First-principles data

PW91 run on AuSb2 (gold diantimonide) in Pa-3 (remark: doubtful: it includes the strain energy of another functional's geometry) finished: energy of formation = 0.01 eV per atom [expt.: formation enthalpy = -19.5 kJ/mol (298 K)]
r2SCAN0 run on ScInN2 in P4/mmm, +1% uniaxial strain along [110], other dimensions held finished: computed band gap = 2.46 eV
r2SCAN run on YSc3AlN5 in Imm2 finished: volume = 11.5 Å³ per atom
mBJ run on AlPb2TaO6 in Pmm2 (remark: doubtful) finished: mean electron mass = 0.55 electron masses
PBEsol run on ordered Sn0.5Ge0.5O2 in Pnc2, -3% equibiaxial strain in (001) finished: computed smallest direct gap = 1.686 eV
PW91 run on Ni3Au in Fm-3m finished: net moment = 0.39 μB per atom [expt.: Ni0.75Au0.25 (alloy, Fm-3m): saturation moment per atom = 0.32 μB (quenched solid solution, from saturation magnetisation extrapolated to 0 K)]
optB88-vdW run on NaFeSn2O6 in C2/c, -1.6% equibiaxial strain in (001) (remark: not the ground state) finished: largest spin moment on one atom = 4.023 μB
r2SCAN run on matlockite-type BaFCl finished: melting point = 1187 K [expt.: melting point = 1281 K (PbFCl type)]
PBE run on SnSiGe2 in P-4m2 finished: volume = 25.6 Å³ per atom
PBE+U run on Sr3NiNb2O9 (strontium nickel niobate) in P-3m1 finished: lattice constant a = 5.720 Å, lattice constant c = 7.029 Å
PBEsol run on rutile TiO2 in P42/mnm, +1.5% biaxial strain in the (001) plane finished: computed band gap = 1.87 eV [expt.: unstrained TiO2 (rutile, P42/mnm): band gap = 3.05 eV]
PW91 run on CuInPCl in I2_12_12_1, +2% equibiaxial strain in (001) finished: computed band gap = 0.51 eV
r2SCAN run on TaI4 (tantalum tetraiodide) in P4/mcc finished: density = 5.004 g/cm³, mean distance to the nearest neighbour = 2.943 Å, lattice constant a = 8.365 Å, lattice constant c = 6.531 Å, mean distance from the I site to its 5 nearest neighbours = 3.313 Å
r2SCAN run on CoPdSbAs in Pmm2, +2.4% equibiaxial strain in (001) finished: mean in-plane stress, positive in tension = 3.810 GPa
PBE run on WC-type niobium nitride in P-6m2, same cell size and shape as WN finished: density of states within about 0.2 eV of the Fermi level = 0.095 states/eV per atom, shear modulus (Hill average) = 247.1 GPa, Young's modulus (Hill average) = 611.3 GPa, elastic constant C11 = 698.6 GPa, elastic constant C12 = 269.2 GPa, elastic constant C13 = 182.2 GPa [expt.: unstrained NbN (hexagonal epsilon-NbN, P63/mmc): shear modulus = 200.5 GPa (ceramic, 300 K, ultrasonic interferometry); unstrained NbN (hexagonal): Young's modulus = 480 GPa]
LDA run on Cu4Zn4AsP3 in P-43m, +3% equibiaxial strain in (001) (remark: doubtful) finished: energy relative to the unstrained cell = 6.710 meV/atom
optB88-vdW run on Cd4SSeTe2 in Pm (remark: doubtful: it includes the strain energy of another functional's geometry) finished: energy of formation = -0.49 eV per atom
r2SCAN run on NbWMo2 in Cmm2, +3% uniaxial strain along [100] finished: computed band gap = 0.00 eV
r2SCAN run on Ba2SbTaO6 in Fm-3m finished: volume = 15.4 Å³ per atom
r2SCAN+rVV10 run on ordered In0.25Ga0.75P in R3m, (11-20) in-plane biaxial strain of +2.4%, no out-of-plane cell relaxation finished: mean electron mass = 0.10 electron masses
WC run on ordered Mg0.25Zn0.75Se in P3m1 finished: mean electron mass = 0.11 electron masses
PBEsol run on PbSiSb2 in P3m1 finished: density = 6.258 g/cm³, mean distance to the nearest neighbour = 2.769 Å, lattice constant a = 4.671 Å, lattice constant c = 6.722 Å, mean distance from the Sb site to its first shell of neighbours = 2.710 Å
GFN1-xTB (tight binding) run on hexagonal-diamond Ge in P63/mmc, +1% uniaxial strain along [11-20], other dimensions held (remark: without LO-TO splitting) finished: top optical phonon = 228 cm⁻¹ [expt.: unstrained Ge (4-layer polytype, P63/mmc): highest zone-centre phonon = 299 cm⁻¹ (powder, Raman)]
r2SCANh run on InAs (indium arsenide) in P6_3mc, same cell size and shape as InSb finished: computed smallest direct gap = 0.244 eV [expt.: unstrained InAs (sphalerite, F-43m): band gap = 0.36 eV (at Γ)]